Formula  Space group  Case  Method  Remark  Result  lab value
Al₂In₂N₇Sc₃  R3̄m  (0001) biaxial strain, ε = +2%  DFT-PBEsol  -  theoretical band gap 0.66 eV  -
Mg₆S₅  C2/m  -  DFT-PBEsol  -  transverse speed of sound in a polycrystal 4.317 km/s; elastic Debye temperature 539.0 K  -
ordered Sn₂.₅Ge₁.₅C  R3m  at a pressure of 4 GPa  DFT-PBEsol  -  volume 22.0 Å³ per atom  -
GaNb₅  P2/m  -1.5% [100] uniaxial strain  MACE-MPA-0 (machine-learned potential)  without LO-TO splitting  highest zone-center phonon 231 cm⁻¹  -
KSe₄TeTl  Cm  (001) biaxial strain, ε = +2.4%  MN12-SX  -  theoretical band gap 1.57 eV  -
AgMg₂Sb  Fm3̄m  -  PET-MAD-S 1.6 (machine-learned potential)  -  elastic constant C11 51.52 GPa; elastic constant C12 58.01 GPa; elastic constant C44 7.89 GPa  -
AuS₂Y  R3̄m  -  DFT (LDA)  -  formation energy -1.35 eV per atom  -
HfSe₄Sr₂  Pbam  -  DFT-PBEsol  -  lowest optical phonon at the zone centre (negative if imaginary) 13.63 cm⁻¹  -
NiCu4  I4/m  +1.2% biaxial strain in the (001) plane  DFT-r2SCAN  -  density of states within about 0.2 eV of the Fermi level 0.410 states/eV per atom; energy relative to the unstrained cell 1.451 meV/atom; mean in-plane stress, positive in tension 1.629 GPa  -
AgIO₃  R3m  -  SevenNet-0+D3(BJ) (machine-learned potential)  without LO-TO splitting  highest zone-center phonon 707 cm⁻¹  -
WB2  R-3m  -  DFT-PBEsol  -  volume 9.1 Å³ per atom  WB2 (P6/mmm): volume = 8.03 Å³/atom (diffraction)
MgRu₄Zr  F4̄3m  (001) biaxial strain, ε = +3%  DFT-PBEsol  without LO-TO splitting  highest zone-center phonon 310 cm⁻¹  -
K₃O₄V  I4̄2m  (001) biaxial strain, ε = +2%  DFT-r2SCAN  -  static dielectric constant 7.2  -
BrCs₂INa₂O  I4mm  -  r2SCAN+D3(BJ)-ATM  -  static dielectric constant 7.5  -
Br₂O₂Pb₂Zn  C2/m  -  DFT (LDA)  without LO-TO splitting  highest zone-center phonon 565 cm⁻¹  -
Rb2CaCdAs2  P-4m2  -  PET-MAD-S 1.6 (machine-learned potential)  -  formation energy -0.84 eV per atom  -